Simulation summary

- TiSSe [P-6m2], P-6m2 order with 0% unlike pairs: rev-vdW-DF2 V/N 20.5 Å³/atom
- rock salt indium(III) antimonide: PET-MAD-S 1.6 (machine-learned potential) V/N 28.1 Å³/atom [experiment: InSb (F-43m): volume 34.12 Å³/atom (diffraction)]
- Ga5N2Sb3 [Imm2], at 3 GPa: DFT-PBEsol V/N 17.9 Å³/atom
- CuCrHfSe4 [P2/m], +1% uniaxial strain along [001]: DFT-PBEsol V/N 19.6 Å³/atom
- Al4SbAs3 [P-43m]: DFT-r2SCAN V/N 24.4 Å³/atom
- Ni4CoSi10 [R-3m], at 9 GPa: GFN1-xTB (tight binding) V/N 13.6 Å³/atom
- zirconium pentatelluride [Cmcm], +1% [100] uniaxial strain: PBE+D3(BJ) V/N 32.3 Å³/atom
- Al3In2N5 [R-3m], biaxially strained by +1.2% in the (0001) plane: DFT-PBE V/N 10.5 Å³/atom